DFT results

[r²SCAN] monoclinic WNb2SiGe5 in #5: compression modulus = 170 GPa
[r²SCAN] La4RuCu3 in Pmm2, Zn substituting for Cu (next to 7 La and 2 Ru), 1 in 12: ΔE_sub = -0.34 eV
[MS2] hexagonal Cd3CuSc3Si2 in #189: average DOS within approximately ±0.4 eV of the Fermi level = 0.377 states/eV per atom
[HSE] tetragonal InPd14Mg in #123, neutral Pd-site vacancy (VPd) (site 1 of 5), 32 atoms per supercell: average DOS within approximately ±0.4 eV of the Fermi level = 0.766 states/eV per atom
[OFR2] Ca4Ag16BiSb3 in P-43m: formation energy per atom = -0.23 eV atom⁻¹
[TM] cubic InAgAuY in #216, (110)-oriented surface, 4.9 Å thick layer (remark: doubtful: it includes the strain energy of another functional's geometry): E_surf = 1.29 J/m^2
[GGA-PBEsol] rhombohedral Ag3TeSe3Cl in #160: volume = 26.9 Å^3/atom
[GGA-PBEsol] Ta2TiO6 in P42/mnm (remark: doubtful; without LO-TO splitting): highest phonon wavenumber at q = 0 (without LO–TO splitting) = 694 cm-1
[HSE] monoclinic Mo4W2Ta in #8, (010)-oriented surface, 7.9 Å thick layer: calculated bandgap energy = 0.00 eV
[DFT-LDA] orthorhombic Zn2CaSb2 in #38, (110)-oriented surface, 12.2 Å thick layer (remark: doubtful: the cells may differ in a second way, such as a distortion that only some of them made, so their differences needn't come from the stated change): calculated minimum direct band gap = 0.544 eV [measured: bulk Zn2CaSb2 (P-3m1): band gap 0.26 eV (polycrystal, thermal gap from the Seebeck maximum)]
[DFT-LDA] monoclinic Li2MgSiSe2S2 in #5: volume = 20.7 Å^3/atom
[GGA-PBEsol] rhombohedral Ga2In2STe3 in #160: formation energy per atom = -0.28 eV atom⁻¹
[HISS] cubic In8Ag3Au in #221: average DOS within approximately ±0.4 eV of the Fermi level = 0.302 states/eV per atom
[r²SCAN] monoclinic FeTeSe in #10, Br at the Se position (BrSe), site fraction 1/8: average DOS within approximately ±0.4 eV of the Fermi level = 0.285 states/eV per atom, spin polarization near EF = 4.42 %, net spin magnetic moment per cell = 0.999 μ_B, maximum atom-resolved spin moment = 0.439 μ_B
[r²SCAN-L] cubic CuO in #225: volume = 9.4 Å^3/atom [measured: CuO (C2/c): volume 9.85 Å³/atom (diffraction)]
[r²SCAN] cubic Y4AsSe3 in #221, neutral native As interstitial (As(i)), 32 atoms per supercell: largest displacement of a host atom = 2.441 Å
[v2-sregTM] hexagonal Sc5Ge3 in #193, vanadium at the Ge position, site fraction 1/12: average DOS within approximately ±0.4 eV of the Fermi level = 0.739 states/eV per atom, spin polarization near EF = -7.59 %, net spin magnetic moment per cell = 3.6 μ_B, maximum atom-resolved spin moment = 2.192 μ_B
[OFR2] Yb2PdPt5 in I4/mmm: volume = 16.0 Å^3/atom
[HSE] tetragonal GaNi7As2 in #139, Al at the As position (AlAs), site fraction 1/10: ΔE_sub = 0.43 eV
[r²SCAN] monoclinic Zn2NiY3 in #10: lattice parameter a = 4.968 Å, b-axis lattice constant = 3.495 Å, c lattice constant = 7.774 Å, density ρ = 5.923 g/cm^3, ⟨dNN⟩ = 2.966 Å, mean interatomic distance between yttrium and its 14 nearest neighbouring atoms = 3.229 Å
[rSCAN] tetragonal Ni4GeSi in #99: average DOS within approximately ±0.4 eV of the Fermi level = 0.290 states/eV per atom
[r²SCAN] Ta3NbCo12 in Cmmm, neutral Ta vacancy (site 1 of 2), 32-atom cell: average DOS within approximately ±0.4 eV of the Fermi level = 0.659 states/eV per atom, spin polarization near EF = -82.94 %, net spin magnetic moment per cell = 19.39 μ_B, maximum atom-resolved spin moment = 1.353 μ_B
[r²SCAN] V4Ni2P3 in Amm2, (010) surface, 15.7 Å film: E_surf = 2.18 J/m^2
[PBEsol+DMFT] CrB-type NiB: maximum dynamically screened moment of a d shell in the paramagnetic state = 0.028 μ_B, largest instantaneous d-electron local moment = 1.055 μ_B
[PET-OMat-S (machine-learned potential)] Sc4AsSe3 in I4/mmm: volume = 20.6 Å^3/atom
[GGA-PBEsol] monoclinic Hg5CdMg4S2Se8 in #6: largest normal-mode wavenumber at the simulation cell's Brillouin-zone center = 297.2 cm-1, median optical transition energy = 3.739 eV, enthalpy of mixing ΔH_mix from the R3m end members Mg2Cd3SSe4 and Mg2Hg3SSe4 = 1.456 meV atom⁻¹
[r²SCAN] antiferrodistortive TiSrO3, As at the O position (AsO) (6-fold site), site fraction 1/24: lattice parameter a = 5.528 Å, c lattice constant = 8.172 Å, average bond length at the dopant site (2 nearest neighbors) = 2.351 Å, volume change per atom = 4.789 %
[DFT-LDA] orthorhombic SnGe2Se2Te in #36, (100)-oriented surface, 8.7 Å thick layer (remark: doubtful: it includes the strain energy of another functional's geometry): E_surf = 0.21 J/m^2
[GGA-PBEsol] Al3Rh2Nb, thin film exposing the (110) face, thickness: approx. 8 Å, indexing: ordered cell, substitution: Ag for outermost Al: average DOS within approximately ±0.2 eV of the Fermi level = 0.672 states/eV per atom
[SevenNet-0 (machine-learned potential)] trigonal Rb2GeF6: VRH shear modulus G = 8.72 GPa, isotropic Young's modulus in the Voigt–Reuss–Hill (VRH) scheme = 22.89 GPa, elastic constant C11 = 43.27 GPa, elastic constant C12 = 15.96 GPa, elastic constant C13 = 9.46 GPa, elastic constant C33 = 31.41 GPa
[HSE] δ-Al3Pd2, Y at the Pd position (YPd), site fraction 1/18: ΔE_sub = 3.81 eV
[PET-MAD-S 1.6 (machine-learned potential)] tetragonal Ag2MgCa3 in #123: formation energy per atom = -0.22 eV atom⁻¹